DFT results

Q: What does PBE give for CeZrTaO6 (Cm, no. 8)?
A: The volume is 15.0 Å³/atom.

Task: estimate the r2SCAN result for Sm3CBi (Pm-3m, no. 221) (NM calculation).
Answer: density 8.73 g/cm³ and states at Fermi level 0.572 per eV per atom

Q: What does r2SCAN give for KLaPdO3 (C2/m, no. 12)?
A: The formation energy is -2.18 eV/atom.

Task: estimate the r2SCAN result for VPd2 (Immm).
Answer: density 10.12 g/cm³, energy above competing phases -54 meV/atom, cohesive energy 4.60 eV/atom and states at Fermi level 0.63 per eV per atom

Task: estimate the rev-vdW-DF2 result for SnGeTe2 (Cm).
Answer: density 6.18 g/cm³ and energy above competing phases 11 meV/atom

Q: What does PBE give for DyRhTe (F-43m)?
A: The formation energy is -1.11 eV/atom.

Q: What does r2SCAN give for Y2MgNi3Sb3 (Imm2, no. 44) (NM calculation)?
A: The formation energy is -0.77 eV/atom.

Q: What does r2SCAN give for Th2Ru6BC (Fm-3m, no. 225) (NM calculation)?
A: The formation energy is -0.42 eV/atom.

Q: What does r2SCAN give for LiYZrO4 (Pmc21, no. 26)?
A: The volume is 13.1 Å³/atom.

Q: What does HSE06 give for PdPt2RhO6 (Cmmm, no. 65)?
A: The calculated band gap is 1.26 eV.

Task: estimate the r2SCAN result for KBH4S4 (Cc, no. 9).
Answer: volume 19.8 Å³/atom

Task: estimate the r2SCAN result for Cs3PdSb (Cmcm, no. 63).
Answer: net magnetic moment 0.00 μB/atom

Task: estimate the r2SCAN result for TbLuS3 (Cmcm, no. 63).
Answer: formation energy -2.37 eV/atom

Task: estimate the PBEsol+DMFT at 600 K, paramagnetic result for Cs2LiMoCl6 (R-3, no. 148) (double counting: following, kelvin: 600).
Answer: gap of the paramagnet by DMFT 0.0 eV, paramagnet's largest lasting local moment along one axis by DMFT 2.6 μB and largest instantaneous local moment along one axis by DMFT 2.83 μB

Task: estimate the r2SCAN result for Rb2MgSi4 (F-43m, no. 216).
Answer: formation energy -0.08 eV/atom

Task: estimate the r2SCAN+U result for KCo2F6 (F-43m, no. 216).
Answer: lead of parallel spins over the best other order -115 meV per magnetic atom

As measured, NaFeO2 (Pna21) has a density of 3.36 g/cm³ (β, orthorhombic, calculated from X-ray cell).
Task: estimate the PBE result for β-NaFeO2.
Answer: density 3.33 g/cm³, energy above competing phases -113 meV/atom and cohesive energy 4.59 eV/atom

Q: What does HSE06 give for La3Cu3Bi4 (I-43d)?
A: The calculated least direct gap is 0.62 eV, the density is 9.41 g/cm³ and the energy above competing phases is -32 meV/atom.

When CrCl3 (R-3) is measured, the optical gap is 1.76 eV (single crystal, low-temperature absorbance).
Q: What does HSE06 give for BiI3-type CrCl3?
A: The band gap by HSE06 is 3.94 eV.

Q: What does PBE give for Sc3MnSi3 (C2/m, no. 12)?
A: The volume is 17.2 Å³/atom.

Q: What does r2SCAN give for EuRhB (P4/nmm, no. 129)?
A: The volume is 19.7 Å³/atom.

Task: estimate the r2SCAN result for TiCrB8 (Pmmm, no. 47).
Answer: net magnetic moment 0.00 μB/atom

Task: estimate the r2SCAN result for LaLu3S6 (P21/m, no. 11).
Answer: formation energy -2.39 eV/atom

Task: estimate the r2SCAN result for Hf3Nb2Os4Pd (P4/mmm, no. 123).
Answer: density 15.66 g/cm³, energy above competing phases 115 meV/atom, cohesive energy 7.37 eV/atom and states at Fermi level 0.49 per eV per atom

Task: estimate the r2SCAN result for cubic antiperovskite Ba3BiN.
Answer: density 6.18 g/cm³, energy above competing phases 62 meV/atom and cohesive energy 3.62 eV/atom

Q: What does HSE06 give for SrHfGeO5 (C2/c)?
A: The volume is 14.1 Å³/atom.

Q: What does r2SCAN+rVV10 give for Sr2CoO2Cl2 (I4/mmm, no. 139)?
A: The density is 4.58 g/cm³, the energy above competing phases is -10 meV/atom and the cohesive energy is 4.98 eV/atom.

As measured, Cs2SiF6 (Fm-3m) has a formation enthalpy of -2801 kJ/mol, or -3.226 eV/atom (298 K).
Q: What does HSE06 give for Cs2SiF6 (Fm-3m, no. 225)?
A: The formation energy is -3.31 eV/atom.

In the lab, TlBr (Pm-3m) shows a smallest direct gap of 3.05 eV (optical).
Q: What does HSE06 give for CsCl-type TlBr (Pm-3m)?
A: The calculated least direct gap is 2.59 eV.

Task: estimate the r2SCAN+rVV10 result for Tl2LaLuO4 (P2/m).
Answer: density 9.17 g/cm³, energy above competing phases 66 meV/atom and cohesive energy 5.71 eV/atom

Task: estimate the r2SCAN result for LiNbIrIn (F-43m, no. 216).
Answer: net magnetic moment 0.00 μB/atom

Task: estimate the PBE0 result for NaLi2AlF6 (Pna21).
Answer: calculated band gap 10.49 eV